ordered Mg$_{0.4}$Cd$_{0.4}$Hg$_{0.2}$S (Imm2) by DFT (r2SCAN) => volume 24.4 Å³/atom
Ti2ZrRh (P4/mmm) by hybrid DFT (HSE06) => volume 17.1 Å³/atom
zinc tungstate (ZnWO$_{4}$) (P2/c), -2% axial strain in the [010] direction by hybrid DFT (HSE06) => volume 10.9 Å³/atom; vs experimental value: unstrained ZnWO4 (P2/c): volume = 11.03 Å³/atom (diffraction)
ordered In$_{0.2}$Al$_{0.8}$P (R3m) by DFT (r2SCAN) => volume 21.5 Å³/atom
VRh$_{3}$ (R$\bar{3}$m) by DFT (r2SCAN) => volume 13.4 Å³/atom; vs experimental value: VRh3 (Pm-3m): volume = 13.55 Å³/atom (diffraction)
Ta2Ti4C3N3 (P3m1) by DFT (PBEsol) => volume 10.0 Å³/atom
MnRuPdAl (F-43m) by mBEEF (remark: not the ground state) => volume 13.6 Å³/atom
Zn$_{3}$WN$_{4}$ (I$\bar{4}$2m), (100) plane strained biaxially by -2% by PET-OMat-S (machine-learned potential) => volume 12.3 Å³/atom